First-principles data

compound	space group	system	theory	remark	result	lab value
AlB2-type YB2	-	Nb incorporated on the Y sublattice (Nb_Y), site fraction 1/18	MACE-MPA-0 (machine-learned potential)	-	ΔE_sub -0.23 eV	-
Zr3Pt2PdZn3	P-62m	(10-10) surface, 18.6 Å film	DFT (r2SCAN)	-	mean nearest-neighbour distance 2.654 Å; vertical distance between the film's topmost and bottommost nuclei 16.88 Å; shortest interatomic contact 2.574 Å	-
orthorhombic Ga2SeS	Imm2	free-standing 2D crystal, layer count 2	rev-vdW-DF2	-	computed band gap 1.66 eV	-
tetragonal BeCd3Te4	I-42m	(100) surface, 15.7 Å slab	DFT (PBEsol)	-	ionisation energy 5.46 eV	-
Ti6PtIn	Pm-3	-	DFT (r2SCAN)	-	lattice constant a 5.121 Å	-
orthorhombic Ba3In2Ge2	Immm	(100) surface, 8.9 Å slab	hybrid DFT (HSE06)	-	density of states N(E) averaged over approximately E_F ± 0.2 eV 0.758 states/eV per atom	-
orthorhombic Mg3V2O8	Cmce	Pt incorporated on the Mg sublattice (Pt_Mg) (site 1 of 2), site fraction 1/6	hybrid DFT (HSE06)	-	computed width of the largest electronic gap close to E_F 1.830 eV; computed gap between the highest occupied and lowest unoccupied levels 1.066 eV	undoped Mg3V2O8 (Cmce): optical gap 3.85 eV (fundamental absorption boundary, optical absorption)
cubic IrO2	Pa-3	Si incorporated on the O sublattice (Si_O), site fraction 1/32	hybrid DFT (HSE06)	-	ΔE_sub 1.97 eV	-
InGaZnO4	R3m	-	r2SCAN0	-	computed width of the largest electronic gap close to E_F 4.050 eV; computed gap between the highest occupied and lowest unoccupied levels 4.050 eV	InGaZnO4 (R-3m): band gap 3.27 eV (powder, optical gap)
orthorhombic In3Ga5P5As3	Pmm2	neutral As antisite on the In site (As_In) (next to 4 P), 32-atom simulation cell	DFT (r2SCAN)	-	mean outward NN displacement Δr around the defect 0.005 Å; maximum change in position of a host atom 0.014 Å	-
orthorhombic Ti3VC3	Cmcm	(001) surface, 6.5 Å slab	DFT (r2SCAN)	-	E_surf 1.82 J m-2	-
Ta3WS7Se	Cm	I substituting for S (site 6 of 7), 1 in 21	hybrid DFT (HSE06)	doubtful: it includes the strain energy of another functional's geometry	ΔE_sub 0.51 eV	-
ScRuCoP2	I-4m2	(100) surface, 3.8 Å film	r2SCAN+rVV10	-	E_surf 2.07 J m-2	-
rhombohedral Pd5In	R32	neutral Pd vacancy defect (v_Pd) (next to 3 In and 9 Pd), Pd-rich environment, 24 atoms per supercell	rev-vdW-DF2	doubtful: it includes the strain energy of another functional's geometry	defect formation enthalpy ΔH_f 0.96 eV	-
tetragonal Ta5W4Zn	P4/mmm	(101) surface, 6.3 Å slab	hybrid DFT (HSE06)	-	work function φ 3.99 eV	-
LiCaAs	Pnma	(001) surface, 15.7 Å film	HISS	-	conduction band minimum below the vacuum level 1.56 eV	-
ScHfP2	I41/amd	(110) surface, 9.2 Å film	DFT-LDA	-	work function φ 3.85 eV	-
hexagonal SrIn2N2	P63/mmc	neutral Sr vacancy defect (v_Sr), 40-atom simulation cell	hybrid DFT (HSE06)	doubtful: the moment doesn't fit the electron count, so bands are partly filled on this k-mesh	computed width of the largest electronic gap close to E_F 0.564 eV; computed gap between the highest occupied and lowest unoccupied levels 0.000 eV; total spin magnetic moment of the cell 1.5 μ_B; largest local spin magnetic moment μ_spin 0.098 μ_B	-
Sc5ZrRu6	C2/m	Y substituting for Sc (site 3 of 3), 1 in 10	DFT (r2SCAN)	-	lattice constant a 7.884 Å; cell length b 13.65 Å; c 4.559 Å; ⟨d_NN⟩ (dopant site, 8-fold coordination) 2.838 Å; per-atom volume change ΔV/V_0 1.574 %	-
NaNiO2	Pmmn	(010) surface, 6.8 Å film	hybrid DFT (HSE06)	doubtful: the run may have ended in a false, metastable or unconverged electronic or spin state	computed band gap 1.03 eV	-
monoclinic Mg3Cd2Zn3O8	Cm	N incorporated on the O sublattice (N_O) (site 4 of 8), site fraction 1/16	DFT (PBEsol)	doubtful	computed width of the largest electronic gap close to E_F 0.464 eV	-
rhombohedral BaNi2Ge	R-3m	-	MACE-MPA-0 (machine-learned potential)	-	ΔE_f -0.37 eV per atom	-
InAu5Sb2	P21/m	Pb substituting for In, 1 in 4	PET-OMAD-S (machine-learned potential)	-	ΔE_sub 0.03 eV	-
MgPt2Ni	P4/mmm	-	DFT (r2SCAN)	-	density of states N(E) averaged over approximately E_F ± 0.4 eV 0.628 states/eV per atom; spin polarization ratio near the Fermi energy -42.21 %; largest local spin magnetic moment μ_spin 0.890 μ_B	-